crystal; space group; system; theory; remark; result; experiment
CoIrTi₆; I4/mmm; -; PET-OMat-S (machine-learned potential); -; atomic volume 15.6 Å3/atom; -
BRbS₂; R3̄c; (101̄0) surface, 7.6 Å film; DFT (PBEsol); -; ionization energy 4.71 eV; -
GeNiPt₅Si₂; I4̄m2; (100) surface, 5.8 Å film; DFT (PBEsol); doubtful: the cell's symmetry or starting geometry may have kept it from a lower structure; WF 5.05 eV; -
Cd₅S₃Se₅Zn₃; P3m1; Te-on-S substitution (site 1 of 3), 1 in 9; DFT (PBEsol); -; ΔE_sub 0.40 eV; -
Rh₃Ta; P6₃/mmc; -; PBEsol+DMFT; -; "largest long-lived d-shell local moment in the paramagnetic state 0.055 μB; max. instantaneous d moment 1.262 μB; mass enhancement factor 1.126"; -
tavorite FFeO₄S; C2/c; -; DD-RSH-CAM; not the ground state; "calculated largest energy gap near the Fermi level 6.072 eV; calculated energy gap between occupied and unoccupied states 6.072 eV; maximum site-projected spin moment 4.533 μB"; ordered moment 4.32 μB (for Fe, 2 K, neutron powder diffraction)
Au2Ag12In5; C2/m; (100) surface, 13.1 Å film; HSE06 hybrid DFT; -; WF 4.17 eV; -
Cs3RbNa2As2; P3m1; (11-20) surface, 13.5 Å film; WC; doubtful: the gap is so narrow that the bands may be crossed or inverted; calculated energy band gap 0.10 eV; -
Ba₃In₅; P6₃/mmc; neutral vacant In site (10-fold site), 32-atom cell, Ba-rich; r2SCAN meta-GGA; -; defect formation energy 0.66 eV; -
Ag₄GaSn₃Sr₂; C222; -; r2SCAN meta-GGA; -; density of states N(E) averaged over approximately EF ± 0.4 eV 0.433 states/eV per atom; -
Bi₂OSc₄; I4/mmm; -; DFT-LDA; doubtful: it includes the strain energy of another functional's geometry; enthalpy of formation -1.47 eV per atom; -
Br₂Cl₂LiMnNa; Pm; -; HSE06 hybrid DFT; -; "S-wave velocity of the polycrystalline material 1.892 km/s; Debye temperature derived from elastic moduli 215.6 K"; -
Hg₂SeTe₅Zn₄; Cm; Cd-on-Hg substitution (next to 2 Se and 2 Te), 1 in 6; SevenNet-l3i5 (machine-learned potential); -; ΔE_sub -0.70 eV; -
BiKSSe; R3m; (112̄0) surface, 10.4 Å film; r2SCAN meta-GGA; -; electron affinity 3.02 eV; -
WMn2Si; Cmmm; -; r2SCAN meta-GGA; -; "Hill shear modulus 162.9 GPa; Young's modulus (Voigt–Reuss–Hill average) 412.0 GPa; VRH Poisson's ratio 0.264; polycrystalline P-wave velocity 6.739 km/s; S-wave velocity of the polycrystalline material 3.815 km/s; Debye temperature derived from elastic moduli 552.8 K"; -
Cd₂Mg₂S₃Se; Cm; -; PET-OMat-S (machine-learned potential); -; atomic volume 25.5 Å3/atom; -
S₂Sn; R3̄m; vanadium-on-Sn substitution (site 2 of 2), 1 in 12; optB88-vdW; doubtful: the moment doesn't fit the electron count, so bands are partly filled on this k-mesh; "total spin moment per cell 0.778 μB; maximum site-projected spin moment 0.754 μB"; -
AgCu₈NiPt₂; P2/m; -; r2SCAN+SOC; -; density of states N(E) averaged over approximately EF ± 0.4 eV 0.550 states/eV per atom; -
C₂N₃Sc₈; C2/m; -; DFT-LDA; -; density of states N(E) averaged over approximately EF ± 0.4 eV 0.591 states/eV per atom; -
ScRuNiZn; F-43m; Hf substituting for Sc, 1 in 8; mBEEF; doubtful: it includes the strain energy of another functional's geometry; ΔE_sub -0.70 eV; -
CuBC4N4; P-43m; Pt substituting for Cu, 1 in 4; HSE06 hybrid DFT; doubtful; calculated largest energy gap near the Fermi level 2.974 eV; -
Al₂C₃Th₂; Pnnm; (010) surface, 17.3 Å film; optB86b-vdW; doubtful: it includes the strain energy of another functional's geometry; surface energy per unit area 2.33 J m⁻²; -
Al₅AsInN₅; P3m1; Si-on-In substitution, 1 in 4; r2SCAN meta-GGA; -; density of states N(E) averaged over approximately EF ± 0.4 eV 0.085 states/eV per atom; -
NbPdTa; P4/nmm; (100) surface, 4.9 Å film; HSE06 hybrid DFT; doubtful: it includes the strain energy of another functional's geometry; surface energy per unit area 2.60 J m⁻²; -
zircon (O₄SiZr); -; -; GW (G0W0@r2SCAN); -; "calculated largest energy gap near the Fermi level 6.875 eV; calculated energy gap between occupied and unoccupied states 6.875 eV"; band gap 6.5 eV (body-centred tetragonal, approximate experimental value)
Cu₅GePd₆; Cmmm; (010) surface, 6.3 Å film; HSE06 hybrid DFT; doubtful: it includes the strain energy of another functional's geometry; surface energy per unit area 1.39 J m⁻²; -
α-BaCu₂S₂; -; neutral vacant Ba site, 40-atom cell, from the pure elements; r2SCAN meta-GGA; -; defect formation energy 4.50 eV; -
Sn3Ge3Se4Te2; Cm; -; HSE06 hybrid DFT; doubtful: it includes the strain energy of another functional's geometry; enthalpy of formation -0.23 eV per atom; -
GaPtSi; -; (101)-oriented film, about 10 Å thick (on the ordered crystal's own axes), with In for the outermost Ga; HSE06 hybrid DFT; doubtful; density of states N(E) averaged over approximately EF ± 0.2 eV 0.381 states/eV per atom; -
Co₂NbV; P4/mmm; -; HSE06 hybrid DFT; doubtful: it includes the strain energy of another functional's geometry; enthalpy of formation -0.10 eV per atom; -
FeN₂Sr; P2₁/c; -; r2SCAN+rVV10; -; density of states N(E) averaged over approximately EF ± 0.4 eV 0.561 states/eV per atom; -
BiGaZn; F4̄3m; -; SevenNet-0 (machine-learned potential); -; enthalpy of formation 0.09 eV per atom; -